At the HSE06 level, MgZrAuZn (F-43m) (on the lattice of MgZrAuAg) shows a computed energy gap of 0.00 eV.

At the HSE06 level, CdPb2S3 (Immm) (remark: doubtful: it includes the strain energy of another functional's geometry) shows a ΔH$_f$ of -0.58 eV atom⁻¹.

At the r²SCAN level, Rb$_3$K$_3$TeS$_2$Se$_3$ (R3, no. 146) shows a ΔH$_f$ of -1.09 eV atom⁻¹.

At the MS-PBEl level, AgIn (P2$_1$/m, no. 11) shows a cell volume per atom of 20.7 Å³/atom.

According to HISS, CaPdSn (P4/nmm, no. 129) (in the CaNiSn lattice) has an average DOS within approximately ±0.2 eV of the Fermi level of 0.444 states/eV per atom.

At the PBEsol level, HgZn$_3$S$_4$ (P$\bar{4}$m2, no. 115) shows a ΔH$_f$ of -0.64 eV atom⁻¹.

According to MACE-MPA-0 (machine-learned potential), BaRh2Si (R-3m) has a cell volume per atom of 22.4 Å³/atom.

At the MACE-MPA-0 (machine-learned potential) level, HfTiNbGe (P4mm, no. 99) shows a bulk modulus B$_0$ of 142 GPa.

At the PET-OMAD-S (machine-learned potential) level, Ta2Nb4C3 (P-3m1) shows a bulk modulus B$_0$ of 202 GPa.

According to r²SCAN, TiRh$_2$NiB (P4/mmm, no. 123) has a cell volume per atom of 12.6 Å³/atom.

At the PBEsol level, MgHgTe$_2$ (Amm2, no. 38) shows a cell volume per atom of 33.2 Å³/atom.

At the LMBJ level, cubic KTaO$_3$ shows a computed energy gap of 3.69 eV. As measured, it has a band gap of 3.55 eV (295 K, spectroscopic ellipsometry).

According to r²SCAN, Nb$_3$Cu (Cmmm, no. 65) (in the Nb$_3$Pd lattice) has an average nearest-neighbor distance ⟨d$_{NN}$⟩ of 2.742 Å and a mean bond length between the Cu site and its 14 nearest neighbours of 2.938 Å.

At the HSE06 level, RbLiHgF6 (P312) (remark: without LO-TO splitting) shows a highest phonon wavenumber at q = 0 (without LO–TO splitting) of 467 cm-1.

According to r²SCAN, Cd$_2$Si$_2$PSbAs$_2$ (C2, no. 5) has a cell volume per atom of 24.7 Å³/atom.

According to r²SCAN+rVV10+SOC, TaVSn$_2$ (I4mm, no. 107) (at 2 GPa) has an average DOS within approximately ±0.2 eV of the Fermi level of 0.775 states/eV per atom and an average v$_F$ of 3.137 10⁵ m/s.

According to PET-OMAD-S (machine-learned potential), Sc$_2$B$_3$C (Imm2, no. 44) has a frequency of the lowest Γ-point optical mode (negative values denote imaginary frequencies) of 273.9 cm-1.

According to DD-RSH-CAM, CdZn4Te5 (P3m1) (+2% biaxial strain in the (0001) plane) has a computed energy gap of 2.17 eV.

According to LDA, ScVO2Cl2 (Pmm2) has an average DOS within approximately ±0.4 eV of the Fermi level of 0.450 states/eV per atom, a spin polarisation near the Fermi level of 99.99 % and a max. atomic spin moment m$_s$ of 2.093 Bohr magnetons.

According to PBEsol, wurtzite ZnSe (P6$_3$mc, no. 186) has a highest Γ-point phonon frequency of the simulation cell of 224.5 cm-1.

According to PBEsol, SrCO$_3$ (R3m, no. 160) has a Θ$_D$ (elastic) of 405.9 K.

At the PBEsol level, SnHgS$_2$ (P3m1, no. 156) (uniaxially strained by +1.5% along [11$\bar{2}$0], zero transverse strain) (remark: doubtful: it relaxed to a cell whose proportions differ from the given one's by over 8%) shows a frequency of the lowest Γ-point optical mode (negative values denote imaginary frequencies) of 19.18 cm-1.

According to PBEsol, GaAl$_2$As$_3$ (P3m1, no. 156) (+2.4% isotropic strain within the (11$\bar{2}$0) plane) has a strain component in the direction normal to (11$\bar{2}$0) of -1.331 %.

According to HSE06, In$_3$AlNAs$_3$ (Cm, no. 8) has a ΔH$_f$ of -0.24 eV atom⁻¹.